DFT results

We ran DFT-r2SCAN on Pb4ZnS5 (space group R-3m, no. 166) and found that its calculated min. direct gap is 0.748 eV. When α-CF4 (pressurized to 1 GPa) is calculated with DD-r²SCANH, the calculated min. direct gap is 17.35 eV. When SrTiIrAl (space group F-43m, no. 216) is calculated with B1WC, the calculated min. direct gap is 1.462 eV, the Hill shear modulus is 15.69 GPa, the E_VRH is 45.16 GPa, the elastic stiffness constant C11 is 189.4 GPa, the elastic stiffness constant C12 is 91.52 GPa and the elastic stiffness constant C44 is 5.49 GPa. When Ta2O5 (space group Cmmm, no. 65) (+5.4% [001]/[100] shear strain) is calculated with DFT-r2SCAN, the calculated min. direct gap is 3.175 eV. In the lab, unstrained Ta2O5 (Amm2) shows a band gap of 4.0 eV (powder, diffuse reflectance). We ran HSE06+D3 on Sb2Ga2SSe5 (space group Cm) (+1.5% uniaxial strain along [001]) and found that its calculated min. direct gap is 1.181 eV, its strain energy Es is 0.896 meV/atom and its uniaxial stress σ (positive in tension) is 0.851 GPa. When LaSeF (space group P63/mmc, no. 194) (biaxial ε∥ = +2%, (0001) plane) is calculated with HSE06@PBE, the calculated min. direct gap is 2.723 eV. Measurements on unstrained LaSeF (P63/mmc) find a band gap of 2.81 eV (powder, diffuse reflectance). We ran GW (G₀W₀@PBE) on GeC (space group P3m1, no. 156) (pressurized to 20 GPa) and found that its calculated min. direct gap is 4.330 eV. When MgPb2SSe2 (space group Cmc21) is calculated with DFT-r2SCAN, the calculated min. direct gap is 1.388 eV. We ran HSEsol on CaCu2In2S5 (space group P1, no. 1) and found that its calculated min. direct gap is 1.216 eV. When BeSe (space group P-3m1) is calculated with DFT-HSE06, the calculated min. direct gap is 5.090 eV. When BeSe (zincblende, F-43m) is measured, the smallest direct gap is 5.5 eV (direct gap at zone centre). We ran HSE06+D3 on C4H8N2O2Se (space group P-1, no. 2) (under biaxial strain of +1% in the (010) plane, other dimensions fixed) and found that its calculated min. direct gap is 3.519 eV and its average in-plane normal stress (+ tensile, − compressive) is 0.301 GPa. We ran HSE06+D3 on LaF2I (space group R-3m, no. 166) and found that its calculated min. direct gap is 4.789 eV. We ran DFT-PBEsol on Na5LiSbAs (space group R3m, no. 160) (remark: doubtful: the gap is so narrow that the bands may be crossed or inverted) and found that its calculated min. direct gap is 0.113 eV. We ran DFT (LDA) on NaNbS2 (space group P-6m2, no. 187) (under biaxial strain of -3% in the (0001) plane, other dimensions fixed) and found that its calculated min. direct gap is 1.541 eV. When WSnS2Se2 (space group P-6m2, no. 187) is calculated with PBE0 (remark: doubtful: the step to a band edge, which was taken from another method's bands, may not hold here), the calculated min. direct gap is 2.293 eV. We ran DFT (LDA) on C2H2N2S2 (space group Pbca, no. 61) and found that its calculated min. direct gap is 2.672 eV.